At the HSE06 level, AlAg3 (Pmm2, orthorhombic) (keeping the Ag3In lattice) (remark: doubtful: the k-mesh, or the interpolation on it, may be too coarse) shows a density of states within about 0.2 eV of the Fermi level of 0.314 states/eV per atom.
At the PBEsol level, MgZnGeO4 (Cmc21) (remark: doubtful: the cell and its end members may not have kept one structure) shows an energy of mixing from Mg2GeO4 and Zn2GeO4 in the Cmc21 structure of 3.236 meV/atom.
At the PBEsol level, LaTeF (R-3m) shows a volume of 27.7 Å³ per atom.
At the BEEF-vdW level, AlGa3P3N (Pmm2, orthorhombic) shows a formation energy of -0.43 eV per atom.
At the BLYP level, CuMgO2 (P4/mmm, tetragonal) shows a volume of 10.8 Å³ per atom.
According to r2SCAN, HgCdS2 (P3m1, trigonal) (periodic 2/2 multilayer) (remark: doubtful) has a lattice thermal conductivity along the c axis at 300 K of 1.003 W/(m K).
At the DD-PBE0 level, Ca4Ba2P2SbAs (I4mm, tetragonal) shows a theoretical smallest direct gap of 2.721 eV.
At the BEEF-vdW level, CdMgRb2As2 (P-4m2, tetragonal) shows a mean electron effective mass of 0.08 electron masses.
According to HSE06, AlGaBaSe4 (P4/nbm, tetragonal) (under biaxial strain of +1.5% in the (001) plane, other dimensions fixed) has a theoretical smallest direct gap of 3.162 eV, an energy relative to the unstrained cell of 2.394 meV/atom and a mean in-plane stress, positive in tension of 0.839 GPa.
According to PBEsol, Zr2SiSb3 (P-4m2) has an elastic constant C33 of 216.3 GPa, an elastic constant C44 of 58.75 GPa, a Drude plasma energy (mean over directions) of 3.323 eV, a Drude plasma energy (in the basal plane) of 3.874 eV, a Drude plasma energy (along c) of 1.762 eV and a resistivity times mean free path, ρλ (mean over directions) of 26.97 10⁻¹⁶ Ω m².
According to PBEsol, IrCoTi2Zr2Si4 (C222, orthorhombic) has a lowest optical phonon at the zone centre (negative if imaginary) of 77.90 cm⁻¹.
At the PBEsol level, Sn2GePb5 (R3m, rhombohedral) shows a formation energy of 0.26 eV per atom.
According to PET-OMAD-S (machine-learned potential), Pt2LaGe2 (I4/mmm, tetragonal) has a volume of 19.1 Å³ per atom.
At the r2SCAN level, SnHgAg2S4 (I-42m, tetragonal) shows a volume of 24.7 Å³ per atom.
At the r2SCAN level, TiZr2HfN4 (Pmm2, orthorhombic) shows a lattice constant a of 3.177 Å, a lattice constant b of 4.503 Å, a lattice constant c of 6.359 Å, a density of 8.486 g/cm³ and a mean distance to the nearest neighbour of 2.214 Å.
At the PET-MAD-S 1.6 (machine-learned potential) level, Zn4HgSTe4 (R3m, rhombohedral) shows an elastic constant C44 of 19.91 GPa, a Poisson's ratio (Hill average) of 0.305, a longitudinal speed of sound in a polycrystal of 3.581 km/s, a transverse speed of sound in a polycrystal of 1.895 km/s and an elastic Debye temperature of 207.8 K.
According to rSCAN, Au3Cr (Pm-3m, cubic) has a net magnetic moment of 1.16 μB per atom.
At the LDA level, AlVO4 (Cmcm) shows a hole mass (harmonic mean over directions) of 1.872 m_e.
At the optB86b-vdW+U level, orthorhombic CuGeO3 (remark: not the ground state) shows a largest spin moment on one atom of 0.760 μB.
According to PBEsol, ZnO (P3m1, trigonal) has a volume of 11.8 Å³ per atom. In experiments on ZnO (P63mc), the volume is 11.80 Å³/atom (diffraction).
At the PET-OMat-S (machine-learned potential) level, V2Sn2CGe3 (Pmm2, orthorhombic) shows a lowest optical phonon at the zone centre (negative if imaginary) of -109.2 cm⁻¹.
According to HSE06, SrO (P4_2/mnm, tetragonal) has a theoretical smallest direct gap of 3.627 eV. Experiment gives SrO (Fm-3m) a smallest direct gap of 5.79 eV (at X, at an unstated temperature, by optical measurements, on a single crystal).
At the HSE06 level, SnScTe (P4/nmm, tetragonal) (biaxial ε∥ = +1%, (001) plane) (remark: without LO-TO splitting) shows a highest zone-center phonon frequency of 200 cm⁻¹.
At the HISS level, PdLaGe2Si (I4mm, tetragonal) (biaxial ε∥ = -2%, (100) plane) shows a volume of 18.8 Å³ per atom.